Computed values

## cubic MgO2, -3% biaxial strain in the (001) plane, other dimensions held
AM05 results
calculated Eg (direct): 4.045 eV
experiment: MgO2 (Pa-3): optical gap = 4.41 eV (nanostructure, UV-Vis absorption)

## SrTl2O2 in R-3m, no. 166
HSE06+D3(BJ) results
calculated Eg (direct): 2.598 eV

## c-BP, -2.4% uniaxial strain along [001], other dimensions held
SCAN0 results
calculated Eg (direct): 5.064 eV
energy relative to the unstrained structure: 8.266 meV per atom
uniaxial stress σ (positive in tension): -9.510 GPa
experiment: BP (F-43m): smallest direct gap = 4.25 eV (film, photo- and electroreflectance)

## Mg2HfTiO6 in R3, no. 146
DFT-r2SCAN results
calculated Eg (direct): 4.188 eV